The (110) surface of Mg2C (Fm-3m) (11.5 Å film) was studied in HISS, where its calculated lowest direct bandgap equals 1.496 eV.

Within LDA, ordered Ge0.75Si0.25(010) surface (Pmc21, No. 26) (6.9 Å film, hydrogen-capped) is found to have a calculated lowest direct bandgap of 0.970 eV.

Within r2SCAN+D3(BJ), a 2D form of ordered In0.5Ga0.5Se0.5Te0.5 (P3m1, No. 156) (2 layers) is found to have a calculated lowest direct bandgap of 0.600 eV.

Within HSE06, a (010)-oriented slab of PbLi2O3 (about 14 Å thick, with Zr for the outermost Pb) is found to have a calculated lowest direct bandgap of 1.921 eV.

RbCs2I3(100) surface (Immm, No. 71) (5.3 Å film) was studied in HSE12s, where its calculated lowest direct bandgap equals 4.601 eV.

Within HSE06, the (11-20) surface of LaLuO3 (P3m1) (7.5 Å film) is found to have a calculated lowest direct bandgap of 4.149 eV. Experimentally, bulk LaLuO3 (perovskite, Pnma) has an optical gap of 5.6 eV.

marcasite FeS2 was studied in rSCAN, where its calculated lowest direct bandgap equals 1.651 eV.

Within HSE06, TaSnO3(100) surface (C2, No. 5) (7.7 Å film) is found to have a calculated lowest direct bandgap of 1.131 eV.

Al2InP2Sb(11-20) surface (P3m1, No. 156) (6.1 Å film) was studied in HSE06, where its calculated lowest direct bandgap equals 0.731 eV.

Within HSE06+D3, a 2D form of ordered TlOCl0.5Br0.5 (Pmm2, No. 25) (2 layers) is found to have a calculated lowest direct bandgap of 1.840 eV.

Within HSE06, ordered Mg0.4Cd0.6S0.6Se0.4(100) surface (Imm2, No. 44) (4.2 Å film) is found to have a calculated lowest direct bandgap of 3.115 eV.

Within SCAN+rVV10, the (010) surface of MgCdHgTe3 (Cm) (9.2 Å film) is found to have a calculated lowest direct bandgap of 1.634 eV.

A 2D form of LiO2Cl (P42/ncm, No. 138) (3 layers) was studied in HSE06+D3, where its calculated lowest direct bandgap equals 4.562 eV.

Hg2CdS3 (Imm2, No. 44) was studied in HISS, where its calculated lowest direct bandgap equals 1.330 eV.

Within HSE03, Ag6TeO6(11-20) surface (R-3, No. 148) (10.3 Å film) is found to have a calculated lowest direct bandgap of 1.307 eV.

CdPb2STe2(10-10) surface (P-3m1, No. 164) (11.3 Å film) was studied in HSE06, where its calculated lowest direct bandgap equals 0.837 eV.

Within TASK, ScLaO3(001) surface (P21/m, No. 11) (6.4 Å film) (remark: doubtful: the result may have an error that comes from the set-up or the analysis) is found to have a calculated lowest direct bandgap of 4.921 eV. As measured, bulk ScLaO3 (Pnma) has a band gap of 6.0 eV (onset of optical conductivity).

LuCsTe2(11-20) surface (R-3m, No. 166) (8.8 Å film) was studied in PBEsol, where its calculated lowest direct bandgap equals 1.663 eV.

Within GW (G0W0@r2SCAN), beta-NaBH4 (P42/nmc, No. 137) is found to have a calculated lowest direct bandgap of 9.456 eV.

Within HSE12s, BiIrP (P21/c, No. 14) is found to have a calculated lowest direct bandgap of 0.591 eV.

Within r2SCAN+D4, Sr2CaO3 (P-3m1) is found to have a calculated lowest direct bandgap of 4.017 eV.

Within HSEsol, Ag3BrI2(010) surface (Imm2, No. 44) (13.5 Å film) is found to have a calculated lowest direct bandgap of 2.621 eV.

Within HSE06, AgLaSrSe3 (P21/m, No. 11) is found to have a calculated lowest direct bandgap of 1.968 eV.

Within HSE06, Cd2Rb2OSe2 (C2/m, No. 12) is found to have a calculated lowest direct bandgap of 2.346 eV.

CaCsBr3(110) surface (Cmcm, No. 63) (12.4 Å film) was studied in PBEsol, where its calculated lowest direct bandgap equals 4.222 eV.

Within PBEsol, La2STe2 (Cmc21, No. 36) is found to have a calculated lowest direct bandgap of 1.086 eV.

Within HSE06, wolframite-type NbGaO4(001) surface (9.9 Å film) is found to have a calculated lowest direct bandgap of 4.237 eV.

The (11-20) surface of CsLiTlBi (R3m) (9.8 Å film) was studied in HSE06, where its calculated lowest direct bandgap equals 0.897 eV.

Within rVV10, a 2D form of SnHfS4 (Pmc21, No. 26) (2 layers) is found to have a calculated lowest direct bandgap of 0.826 eV.

Within PBEsol, CuFrO2 (Cmcm, No. 63) is found to have a calculated lowest direct bandgap of 1.184 eV.

BeCN2(100) surface (I-4m2, No. 119) (8.9 Å film) was studied in HSE06, where its calculated lowest direct bandgap equals 5.550 eV.

Within PBEsol, the (010) surface of Ba4SbBr5 (C2/m) (4.9 Å film) is found to have a calculated lowest direct bandgap of 1.191 eV.